DFT results

## CsSr2BiO5 (space group Immm)
DFT (PBEsol) results
average volume per atom: 17 Å^3/atom

## Cu4Co3IrTe8 (space group R-3m)
r2SCAN+rVV10 results
average volume per atom: 24 Å^3/atom

## ScPt2Ag (space group P4/mmm)
DFT (PBEsol) results
average volume per atom: 16 Å^3/atom

## AuCu4Ag2In2 (space group C2/m)
r2SCAN meta-GGA results
average volume per atom: 16 Å^3/atom

## PtZn2Ge (space group P63/mmc)
DFT (PBEsol) results
average volume per atom: 16 Å^3/atom

## GaAl2B2Sb5 (space group R3m), under 2 GPa
r2SCAN-L results
average volume per atom: 24 Å^3/atom

## Sn2Si4C5Ge (space group Pmm2), at 10 GPa
HSE06 hybrid DFT results
average volume per atom: 13 Å^3/atom

## Ag2GeSiTe4 (space group Fmm2), +2% uniaxial strain parallel to [001]
DFT (PBEsol) results
average volume per atom: 30 Å^3/atom

## Sc2InSbO6 (space group R3)
SevenNet-0 (machine-learned potential) results
average volume per atom: 13 Å^3/atom

## CuPtCo2O4 (space group P2/c), under 6 GPa
MACE-MPA-0 (machine-learned potential) results
average volume per atom: 10 Å^3/atom

## Hg2Zn5S7 (space group I-4m2), (001) in-plane biaxial strain of -2%
Stillinger-Weber (force field) results
average volume per atom: 21 Å^3/atom

## Hf2CAs (space group P63/mmc), (0001) in-plane biaxial strain of +1%
HISS results
average volume per atom: 16 Å^3/atom

## Na2HI (space group P4/mmm)
MS0 results
average volume per atom: 27 Å^3/atom

## KBa2O6I (space group R-3), +0.8% uniaxial strain along [11-20]
SevenNet-l3i5 (machine-learned potential) results
average volume per atom: 17 Å^3/atom

## delafossite copper(I) aluminate (space group R-3m), -1% uniaxial strain parallel to [0001]
HSE06 hybrid DFT results
average volume per atom: 10 Å^3/atom
lab value: unstrained CuAlO2 (R-3m): volume 10.04 Å³/atom (diffraction)

## Ti6Nb3FeRu2 (space group Cmmm), -1.5% uniaxial strain parallel to [100]
MACE-MPA-0 (machine-learned potential) results
average volume per atom: 16 Å^3/atom

## InGa7Se5S3 (space group P3m1), -4.5% biaxial strain in the (0001) plane
PET-MAD-S 1.6+D3(BJ) (machine-learned potential) results
average volume per atom: 22 Å^3/atom

## Ga8TeSe4S3 (space group P3m1), at 1 GPa
SevenNet-0+D3(BJ) (machine-learned potential) results
average volume per atom: 23 Å^3/atom

## C8H9NOTe (space group P-1), under 1.5 GPa
HSE06+D3(BJ) results
average volume per atom: 10 Å^3/atom

## Ag12Zn3Sn (space group P4/mmm)
DFT (PBEsol) results
average volume per atom: 16 Å^3/atom

## C4H10N2O4 (space group P212121), under 2 GPa
DFT-LDA results
average volume per atom: 7 Å^3/atom
lab value: C4H10N2O4 (P212121) at ambient pressure: volume 8.11 Å³/atom (diffraction)

## Zr2NbSb (space group P4/mmm)
PET-OMat-S (machine-learned potential) results
average volume per atom: 21 Å^3/atom

## FeCo4Pd2Pt3 (space group Pmm2), under 10 GPa
EAM (force field) results
average volume per atom: 12 Å^3/atom

## HfSn2TiS8 (space group C2/m), +3.6% biaxial strain in the (001) plane
PET-MAD-S 1.6 (machine-learned potential) results
average volume per atom: 24 Å^3/atom